Simulation summary

compound & symmetry & case & theory & remark & result & measured \\
\hline
1T-hafnium diselenide & - & nanosheet, 3 ML & PBE0@PBE & - & calculated lowest direct band-gap energy E_dir 3.007 eV & bulk HfSe2 (1T, P-3m1): smallest direct gap 2.02 eV (reflectivity) \\
triclinic magnesium metagermanate & #1 & neutral Mg-site vacancy (VMg) (6-fold site), 30-atom cell, chemical potentials of the pure elements & PBE & - & formation energy E_f 7.06 eV & - \\
rhombohedral antimony arsenide(11-20) surface & #160 & film thickness 10.1 Å & AM05 & - & E_vac − E_VBM 4.58 eV & - \\
alpha-beryllium chloride & #72 & - & rev-vdW-DF2 & - & V/N 21.6 Å3/atom & volume 22.58 Å³/atom (diffraction) \\
cubic Sn3SiC4 & #215 & - & PBEsol & - & cell parameter a 4.855 Å & - \\
Ti3Se4 & P63/m & neutral Ti vacancy, 28-atom cell, Se-rich & PBEsol & - & formation energy E_f -0.16 eV & - \\
trigonal PtAsF & #156 & nanosheet, 2 ML & HSE06@PBE & - & calculated lowest direct band-gap energy E_dir 1.373 eV & - \\
ZnSnI2Br4 & - & nanosheet & PBEsol & - & electron affinity χ 5.04 eV & - \\
WPt & Pmma & (001) surface, 15.0 Å film & PBE & - & WF 5.14 eV & - \\
trigonal Ga5AlP6 & #156 & Sn on the Ga site (SnGa) (site 3 of 5), dopant: Sn, 20% & LDA & doubtful & total magnetic moment per cell 0.212 Bohr magnetons; largest local spin magnetic moment μ_spin 0.042 Bohr magnetons & - \\
tetragonal CaCO(100) surface & #107 & film thickness 9.0 Å & MACE-MPA-0 (machine-learned potential) & - & surface energy γ 0.89 J m-2 & - \\
cubic Hf2RuNi(110) surface & #225 & film thickness 9.1 Å & rVV10 & - & near-Fermi-level density of states (DOS, window half-width ≈ 0.2 eV) 0.747 states/eV per atom & - \\
Y8Cl7F & - & nanosheet & PBEsol & doubtful & near-Fermi-level density of states (DOS, window half-width ≈ 0.4 eV) 1.082 states/eV per atom & - \\
cubic Cd3PbSe4 & #221 & - & optB88-vdW & doubtful: the cell and its end members may not have kept one structure & ΔE_mix vs. Fm-3m PbSe and Fm-3m CdSe 44.24 meV per atom & - \\
orthorhombic CsSbWO6 & #74 & - & PBEsol & - & formation energy per atom -1.98 eV atom⁻¹ & - \\
AuPdSn2 & - & (11-20) film, about 8 Å thick, with Ag for the outermost Sn & r2SCAN & - & WF 4.73 eV & - \\
In2SeS & R3m & sheet, 2 layers & r2SCAN+D3(BJ) & doubtful & E_vac − E_VBM 6.26 eV & - \\
tetragonal Ba2ZrSnO6 & #123 & neutral Ba self-interstitial (Ba_i), 30-atom cell, chemical potentials of the pure elements & r2SCAN & doubtful & formation energy E_f 11.10 eV & - \\
trigonal Al5GaP3As3 & #157 & - & r2SCANh & doubtful: it includes the strain energy of another functional's geometry & ΔE_mix vs. P3m1 Ga2PAs and P3m1 Al2PAs 4.811 meV per atom & - \\
monoclinic Sn2Ge3Se2S3 & #8 & - & PBEsol & - & mean S–neighbor distance (6 nearest neighbors) 2.853 Å & - \\
Si3Ge2Sn & P3m1 & (11-20) surface, 4.0 Å film, hydrogen-capped & PBEsol & - & electron affinity χ 3.06 eV & - \\
rock-salt hafnium nitride(001) surface & - & film thickness 9.1 Å & PBEsol & doubtful: it includes the strain energy of another functional's geometry & surface energy γ 1.82 J m-2 & - \\
lautite (CuAsS) & #62 & Si on the As site (SiAs), sublattice concentration 1/8 & PBEsol & - & energy of substitution -0.30 eV & - \\
hexagonal TaMo2B6 & #191 & neutral B-site vacancy (VB) (site 2 of 2), 36-atom host supercell & PBEsol & - & near-Fermi-level density of states (DOS, window half-width ≈ 0.4 eV) 0.413 states/eV per atom & - \\
trigonal TiGe3O8 & #156 & - & LDA & - & V/N 20.9 Å3/atom & - \\
rhombohedral Cs2Al2SO3 & #166 & - & PBE & - & V/N 21.0 Å3/atom & - \\
MgZnSSe & P3m1 & (11-20) surface, 4.0 Å film & PBEsol & - & electron affinity χ 3.27 eV & - \\
trigonal Ag3Au & #164 & - & PET-OMat-S (machine-learned potential) & - & Γ-point frequency of the computational cell's topmost phonon branch 157.2 cm^-1; ΔE_mix vs. P63/mmc Au and P63/mmc Ag -26.25 meV per atom & - \\
HfZrSe3Te & P3m1 & Sb substituting for Te, 1 in 4 & r2SCAN+D3(BJ) & - & energy of substitution 1.60 eV & - \\
monoclinic PdNi3 & #11 & - & PBEsol & - & total magnetic moment per atom 0.57 μB/atom & Ni0.75Pd0.25 (alloy, Fm-3m): saturation moment per atom 0.59 μB \\
orthorhombic hafnium titanate & #26 & - & PBEsol & - & V/N 18.4 Å3/atom & - \\
monoclinic ZrSiN2O(010) surface & #9 & film thickness 11.5 Å & PBE & - & calculated lowest direct band-gap energy E_dir 2.595 eV & - \\